## CrSBr (chromium sulfur bromide) [Pmmn], +1.6% uniaxial strain parallel to [001]
LDA (VWN) results
net magnetization: 1.00 μB per atom
experiment: unstrained CrSBr (orthorhombic layered van der Waals, Pmmn): saturation moment per atom 0.9167 μB (single crystal, in a saturating field, magnetization)

## YSc2Ga2N5 [R3m]
PET-OMat-S (machine-learned potential) results
formation enthalpy: -1.09 eV/atom

## Cu6NBr3 [Fm-3m]
PET-OMat-S (machine-learned potential) results
bulk elastic modulus: 55 GPa

## CaI2, sheet
HSE06@PBE results
E_vac − E_VBM: 7.27 eV

## Sr2TiRuO6 [P4/mmm], biaxial ε∥ = +2.4%, (001) plane
DFT (LDA) results
remark: doubtful
maximum site-projected spin moment: 0.020 μB

## Sc5InN6 [Cmmm], biaxial ε∥ = +1%, (100) plane
SevenNet-l3i5 (machine-learned potential) results
energy relative to the unstrained structure: 2.706 meV/atom
average in-plane stress (tensile positive): 3.590 GPa

## Ti2CuAl [Cmmm], +3.6% axial strain along [100] at fixed cross-section
DFT-PBE results
density of electronic states g(E) within roughly 0.2 eV on either side of the Fermi level: 1.133 states/eV per atom
average band velocity magnitude at EF: 2.753 10⁵ m/s
energy relative to the unstrained structure: 9.508 meV/atom
tension-positive uniaxial stress: 5.207 GPa

## Ga2AlAs2Sb [Imm2], -2.25% uniaxial strain along [100]
DFT (r2SCAN) results
longest Ga bond length in the first coordination shell: 2.592 Å
average Poisson strain: 0.511 %

## Lu2ScMg9 [P-3m1]
DFT-PBE results
density of electronic states g(E) within roughly 0.4 eV on either side of the Fermi level: 0.797 states/eV per atom

## HfW2VN2 [P4mm]
PET-OMat-S (machine-learned potential) results
average volume per atom: 12.3 A^3/atom

## Li3Fe4ZnO8 [P-1]
DFT (r2SCAN) results
net magnetization: 0.04 μB per atom

## Sn2GeSi7 [Cm], biaxial ε∥ = -2%, (010) plane
GFN1-xTB (tight binding) results
energy relative to the unstrained structure: 8.816 meV/atom
average in-plane stress (tensile positive): -2.944 GPa